First-principles data

Calculations on ordered Ge₀.₂₅Si₀.₇₅ (space group P-4m2, #115) (+2.4% uniaxial deformation along [100]) with r2SCAN meta-GGA yield a lattice constant c of 10.88 Å, a density of 3.103 g/cm³, a mean distance to the nearest neighbour of 2.377 Å, a shortest distance from Si to its first shell of neighbours of 2.362 Å, a longest distance from Si to its first shell of neighbours of 2.416 Å and a mean transverse strain of -0.466 %.
Calculations on PdHgS₂ (space group P3m1, #156) with DFT (PBEsol) (remark: doubtful) yield a lattice constant c of 7.187 Å.
With r2SCAN meta-GGA, we obtain for ordered BeMgSe₁.₅Te₀.₅ (space group R3m, #160) (+2% uniaxial deformation along [1-100]) a lattice constant c of 40.18 Å, a density of 3.828 g/cm³, a mean distance to the nearest neighbour of 2.373 Å, a shortest distance from Te to its first shell of neighbours of 2.676 Å, a longest distance from Te to its first shell of neighbours of 2.746 Å and a mean transverse strain of -0.515 %.
Measurements on B2S2O9 (C2) find a = 7.76, b = 4.166, c = 8.613 Å (quoted from Logemann and Wickleder, on the paper's own axes). Calculations on B₂S₂O₉ (space group C2, #5) with r²SCAN+D3(BJ) (remark: doubtful: two programs disagree under rVV10) yield a lattice constant c of 8.541 Å.
Calculations on Sc3CoAl3Ge2 (space group P-62m) (+0.5% biaxial strain in the (10-10) plane) with r2SCAN meta-GGA yield a lattice constant c of 3.987 Å, a density of 4.585 g/cm³, a mean distance to the nearest neighbour of 2.586 Å, a shortest distance from Al to its first shell of neighbours of 2.516 Å, a longest distance from Al to its first shell of neighbours of 2.667 Å and a strain normal to the (10-10) plane of -0.268 %.
Calculations on MgBeGe₂P₄ (space group I-4, #82) (+2% equibiaxial strain in (110)) with HSE06 hybrid DFT yield a lattice constant c of 10.92 Å, a density of 3.105 g/cm³, a mean distance to the nearest neighbour of 2.296 Å, a shortest distance from P to its first shell of neighbours of 2.219 Å, a longest distance from P to its first shell of neighbours of 2.504 Å and a strain normal to the (110) plane of -1.103 %.
With HSE06 hybrid DFT, we obtain for CdSiF₆ (space group R-3, #148) a lattice constant c of 13.58 Å, a density of 3.940 g/cm³, a mean distance to the nearest neighbour of 1.760 Å, a shortest distance from F to its first shell of neighbours of 1.691 Å and a longest distance from F to its first shell of neighbours of 1.691 Å.
With r2SCAN meta-GGA, we obtain for MgZn2In2O6 (space group R3m) (-1% biaxial strain in the (11-20) plane) a lattice constant c of 41.13 Å, a density of 5.758 g/cm³, a mean distance to the nearest neighbour of 1.990 Å, a shortest distance from O to its first shell of neighbours of 1.916 Å, a longest distance from O to its first shell of neighbours of 2.216 Å and a strain normal to the (11-20) plane of 1.078 %.
When unstrained NaMnCl3 (ilmenite type, R-3) is measured, a = 6.591, c = 18.627 Å (single crystal, single-crystal X-ray diffraction) and the density is 2.62 g/cm³ (293 K, immersion in toluene). With HSE06 hybrid DFT, we obtain for NaMnCl3 (space group R-3) (-3% biaxial strain in the (11-20) plane) a lattice constant c of 18.18 Å, a density of 2.663 g/cm³, a mean distance to the nearest neighbour of 2.550 Å, a shortest distance from Cl to its first shell of neighbours of 2.500 Å, a longest distance from Cl to its first shell of neighbours of 2.893 Å and a strain normal to the (11-20) plane of 2.737 %.
As measured, unstrained Ga2O3 (alpha, R-3c) has a density of 6.44 g/cm³. As measured, unstrained Ga2O3 (corundum, R-3c) has a = 4.982, c = 13.439 Å. With r2SCAN meta-GGA, we obtain for corundum-type Ga₂O₃ (+1% equibiaxial strain in (10-10)) a lattice constant c of 13.61 Å, a density of 6.332 g/cm³, a mean distance to the nearest neighbour of 1.934 Å, a shortest distance from Ga to its first shell of neighbours of 1.932 Å, a longest distance from Ga to its first shell of neighbours of 2.096 Å and a strain normal to the (10-10) plane of -0.796 %.
With r2SCAN meta-GGA, we obtain for CaBiAsO₆ (space group P312, #149) (-1% equibiaxial strain in (11-20)) a lattice constant c of 4.976 Å, a density of 5.991 g/cm³, a mean distance to the nearest neighbour of 1.933 Å, a shortest distance from Ca to its first shell of neighbours of 2.374 Å, a longest distance from Ca to its first shell of neighbours of 2.392 Å and a strain normal to the (11-20) plane of 0.736 %.
Experiment gives unstrained MgMoN2 (P63/mmc) c = 10.472 Å (powder XRD). With r2SCAN meta-GGA, we obtain for MgMoN₂ (space group P6₃/mmc, #194) (-1.5% equibiaxial strain in (10-10)) a lattice constant c of 10.36 Å, a density of 6.529 g/cm³, a mean distance to the nearest neighbour of 2.106 Å, a shortest distance from Mo to its first shell of neighbours of 2.102 Å, a longest distance from Mo to its first shell of neighbours of 2.124 Å and a strain normal to the (10-10) plane of 0.701 %.
With DFT (PBEsol), we obtain for ZnBr₃ (space group C2, #5) (remark: doubtful) a lattice constant c of 9.058 Å.
Measurements on unstrained Ba3Nb2O8 (R-3m) find a = 6.048, c = 21.289 Å (diffraction). Calculations on palmierite-type Ba₃Nb₂O₈ (-1% equibiaxial strain in (10-10)) with r2SCAN meta-GGA yield a lattice constant c of 21.15 Å, a density of 5.367 g/cm³, a mean distance to the nearest neighbour of 2.022 Å, a longest distance from Ba to its first shell of neighbours of 2.773 Å and a strain normal to the (10-10) plane of 1.124 %.
When unstrained Al4C3 (D71, R-3m) is measured, a = 3.33, c = 24.94 Å. When unstrained Al4C3 (hexagonal, R-3m) is measured, the density is 2.95 g/cm³ (298 K). Calculations on rhombohedral Al₄C₃ (-2.4% uniaxial deformation along [11-20]) with r2SCAN meta-GGA yield a lattice constant c of 24.98 Å, a density of 3.030 g/cm³, a mean distance to the nearest neighbour of 1.952 Å, a shortest distance from Al to its first shell of neighbours of 1.914 Å, a longest distance from Al to its first shell of neighbours of 2.199 Å and a mean transverse strain of 0.517 %.
Calculations on CsTlZrF6 (space group P312) with DFT (PBEsol) (remark: doubtful) yield a lattice constant c of 5.720 Å.
Calculations on Li3Tl2Br5 (space group C2/m) with r2SCAN meta-GGA (remark: doubtful: two programs disagree under PBEsol) yield a lattice constant c of 10.16 Å.
Calculations on SrHg3Ga (space group I4mm) (+1.5% uniaxial strain along [100]) with r2SCAN meta-GGA yield a lattice constant c of 11.31 Å, a density of 9.851 g/cm³, a mean distance to the nearest neighbour of 2.837 Å, a shortest distance from Sr to its first shell of neighbours of 3.557 Å, a longest distance from Sr to its first shell of neighbours of 3.784 Å and a mean transverse strain of -0.388 %.
Calculations on In₂AlBN₄ (space group I-4, #82) (-1% uniaxial deformation along [110]) with r2SCAN meta-GGA yield a lattice constant c of 8.574 Å, a density of 6.034 g/cm³, a mean distance to the nearest neighbour of 1.786 Å, a shortest distance from In to its first shell of neighbours of 2.147 Å, a longest distance from In to its first shell of neighbours of 2.193 Å and a mean transverse strain of 0.302 %.
With r2SCAN meta-GGA, we obtain for Au₃TeSe₃Br (space group R3m, #160) (remark: doubtful) a lattice constant c of 11.78 Å.
With HSE06 hybrid DFT, we obtain for Mg2Zn3Se3Te2 (space group R3m) (remark: doubtful: two programs disagree under PBEsol) a lattice constant c of 52.18 Å.
With r2SCAN meta-GGA, we obtain for InGeGaTe₃ (space group I4mm, #107) (-1% equibiaxial strain in (100)) a lattice constant c of 18.93 Å, a density of 6.367 g/cm³, a mean distance to the nearest neighbour of 2.865 Å, a shortest distance from Ge to its first shell of neighbours of 2.753 Å, a longest distance from Ge to its first shell of neighbours of 2.976 Å and a strain normal to the (100) plane of 0.714 %.
Calculations on La₆MoO₁₂ (space group R-3, #148) (-0.75% equibiaxial strain in (10-10)) with r2SCAN meta-GGA yield a lattice constant c of 9.864 Å, a density of 6.174 g/cm³, a mean distance to the nearest neighbour of 2.185 Å, a shortest distance from La to its first shell of neighbours of 2.319 Å, a longest distance from La to its first shell of neighbours of 2.773 Å and a strain normal to the (10-10) plane of 0.717 %.
Experimentally, Cd0.5Hg0.5C2N2S2 (I-4) has a = 11.46, c = 4.21 Å. Calculations on ordered Cd₀.₅Hg₀.₅C₂N₂S₂ (space group I-4, #82) with r2SCAN meta-GGA (remark: doubtful: two programs disagree under PBEsol) yield a lattice constant c of 4.240 Å.